Crystal & Space group & System & Theory & Remark & Formation enthalpy [eV per atom] & lab value \\
\hline
HfPtO4 & Cmmm & started as Cmmm & r2SCAN+D3(BJ) & - & -2.25 & - \\
PbCr2O5 & P21/m & - & r2SCAN & not the ground state & -1.86 & - \\
Li2TiCl6 & P-31m & - & r2SCAN+D3(BJ) & - & -1.99 & - \\
La-Rh-Ga compound LaRh2Ga2 & No. 129 & - & r2SCAN & - & -0.89 & - \\
Mg-La-Co-Cu compound MgLa2CoCu & No. 123 & - & SCAN & doubtful: it includes the strain energy of another functional's geometry & 0.05 & - \\
Fe2N & P-31m & - & PBEsol & doubtful & -0.20 & Fe2N (Pbcn): formation enthalpy -34.01 kJ/mol (powder, 298 K, oxide-melt solution calorimetry) \\
Tl2NbBr2I4 & No. 139 & - & r2SCAN & - & -0.90 & - \\
Mg2Be2S3Te & No. 47 & - & HSE06 & doubtful: it includes the strain energy of another functional's geometry & -0.75 & - \\
La-Co-In compound La2CoIn8 & No. 123 & - & rVV10 & doubtful: it includes the strain energy of another functional's geometry & -0.32 & - \\
MgScZr & I4mm & - & LDA & - & -0.05 & - \\
cerium zinc germanide CeZnGe & No. 194 & - & PBEsol & - & -0.56 & - \\
CuAu-ordered InGaP2 & - & - & MACE-MPA-0 (machine-learned potential) & - & -0.31 & - \\